Calculated properties

r2SCAN+rVV10 gives Mn2YPO (#63) a ρ_calc of 5.40 g cm⁻³, a cohesive energy Ec of 5.26 eV/atom and a Fermi-level density of states of 0.258 per eV per atom.
HSEsol predicts that BaK2Br4 (#122) has an enthalpy of formation of -2.13 eV/atom.
r2SCAN+rVV10 predicts that TaGdO4 (#13) has a bulk elastic modulus of 165 GPa.
PBE predicts that BeB2C2 (#115) has a magnetization M of 0.00 μ_B/atom.
HSE06 predicts that IrZrSb (#216) has a calculated band gap of 2.08 eV. Experiment gives it an optical gap of 1.9 eV (diffuse reflectance).
r2SCAN+rVV10 gives Ag3KTe3 (#69) a ρ_calc of 5.84 g cm⁻³, an energy above the convex hull of competing phases of 82 meV/atom, a cohesive energy Ec of 2.86 eV/atom and a Fermi-level density of states of 0.41 per eV per atom.
PBEsol gives NiO3H3 (#146) (compare: mixture) a PBEsol equilibrium volume of 6.66 Å3/atom, an E_form at the PBEsol level of -0.966 eV/atom and a largest atomic magnetic moment calculated with the PBEsol functional of 1.00 μ_B. Experiment gives NiO3H3 (phase not stated) a formation enthalpy of -669 kJ/mol, or -0.991 eV/atom (298 K, precipitated).
r2SCAN+U predicts that MnBa3AsF5 (#129) has an enthalpy of formation of -3.40 eV/atom.
r2SCAN+rVV10 predicts that AgK2SbI6 (#147) has a magnetization M of 0.00 μ_B/atom.
r2SCAN+D4 gives LuH6B (#50) a calculated direct gap Eg^dir of 0.35 eV.
PBE gives Gd2ZnS4 (Fd-3m) a volume of 24.5 Å3/atom.
r²SCAN gives Na2MnSO4F2 (#15) a volume of 12.3 Å3/atom.
PBE gives tetragonal TlSe a volume of 30.4 Å3/atom. As measured, TlSe (I4/mcm) has a volume of 28.02 Å³/atom (diffraction).
r2SCAN+rVV10 gives HgLi2GeSe4 (#31) a volume of 24.4 Å3/atom.
r2SCAN+rVV10 predicts that Pt3Rb2Te4 (#194) has a ρ_calc of 6.97 g cm⁻³ and a cohesive energy Ec of 3.98 eV/atom.
r2SCAN+U predicts that Cr3KO8 (#12) has a calculated direct gap Eg^dir of 2.04 eV.
r²SCAN gives Li4MgOsO6 (C2) a calculated direct gap Eg^dir of 0.29 eV.
HSE06 gives ZrCu3LiS4 (#215) a calculated direct gap Eg^dir of 3.24 eV.
PBEsol+DMFT at 600 K gives Rb9Cr2P4H5 (C2/m) (double counting: following, kelvin: 600) a magnetic-ion contribution to the states at the poorer edge of the DMFT gap (0 if there is no gap or a wide band sets it) of 0.0 %.
r²SCAN gives Al2Pt3Sc3Si (#189) a magnetization M of 0.00 μ_B/atom.
HSE06 gives Sb2OS2 (#62) a calculated direct gap Eg^dir of 2.43 eV.
PBE gives TmCuP2Se6 (P31c) a volume of 28.6 Å3/atom.
r2SCAN+rVV10 gives CdTc2Te3 (I-4m2) an enthalpy of formation of 0.34 eV/atom.
HSE06 gives NaAgHgO2 (Cc) a calculated band gap of 1.39 eV.